Calculated properties

At the r²SCAN+rVV10 level, Ti₃Ru₃AsP₂ in P-62c shows a volume of 13.9 Å³/atom. At the r²SCAN+rVV10 level, Ag₃CuSi₂Te₆ in P1 shows a volume of 28.7 Å³/atom. At the r²SCAN level, Ba2Zr7O16 in R-3 shows a volume of 13.2 Å³/atom. According to r²SCAN, RbSrBi in Pnma has a volume of 44.2 Å³/atom. At the r²SCAN level, ZrSn₃O₈ in Immm shows a volume of 12.3 Å³/atom. According to r²SCAN, Fe₃Pt in Pm-3n has a volume of 13.2 Å³/atom. Experiment gives Fe3Pt (Pm-3m) a volume of 12.97 Å³/atom (diffraction). According to r²SCAN, Sr2Ti2Ta3Fe4Sb5S2 in I-4m2 has a volume of 20.1 Å³/atom. At the r²SCAN level, ScNbSn in I4/mmm shows a volume of 21.6 Å³/atom. According to r²SCAN, Ti2Nb2V3Zn5 in P-6m2 has a volume of 14.9 Å³/atom. According to r²SCAN, LiOCN in R3m has a volume of 10.8 Å³/atom. At the PBE0 level, anatase HfO2 in I41/amd shows a volume of 14.1 Å³/atom. Experiment gives HfO2 (P21/c) a volume of 11.53 Å³/atom (diffraction). At the r²SCAN level, Li₂Ni₃O₅ in R-3m shows a volume of 8.5 Å³/atom. According to r²SCAN, GaSi₂PO₂N₄ in P1 has a volume of 11.9 Å³/atom. According to HSE, AlSi₃C₃N in R3m has a volume of 10.3 Å³/atom. At the r²SCAN level, tetragonal potassium azide in I4/mcm shows a volume of 16.3 Å³/atom. Measurements on KN3 (I4/mcm) find a volume of 16.62 Å³/atom (diffraction). At the r²SCAN+U level, TiV₂O₆ in P4₂/m shows a volume of 10.1 Å³/atom. According to r²SCAN, Ge₂ON₂ in Amm2 has a volume of 15.3 Å³/atom. Experiment gives Ge2ON2 (Cmc21) a volume of 13.68 Å³/atom (diffraction). At the r²SCAN level, TlBiP₂Se₆ in P2₁ shows a volume of 28.0 Å³/atom. Experiment gives TlBiP2Se6 (P21/c) a volume of 26.17 Å³/atom (293 K, diffraction). At the r²SCAN+rVV10 level, BeGaBSe₄ in I-4 shows a volume of 19.8 Å³/atom. At the r²SCAN level, La₂Hf₂O₅S₂ in I4/mmm shows a volume of 17.8 Å³/atom. At the r²SCAN level, Al₂Ti₅N₃ in R-3m shows a volume of 12.3 Å³/atom. According to r²SCAN+U, MgMo2O4 in Fd-3m has a volume of 12.1 Å³/atom. At the r²SCAN+rVV10 level, NiPd₂P₄S₂ in P2₁/c shows a volume of 17.0 Å³/atom. At the r²SCAN level, HfTiV₄ in F-43m shows a volume of 16.1 Å³/atom.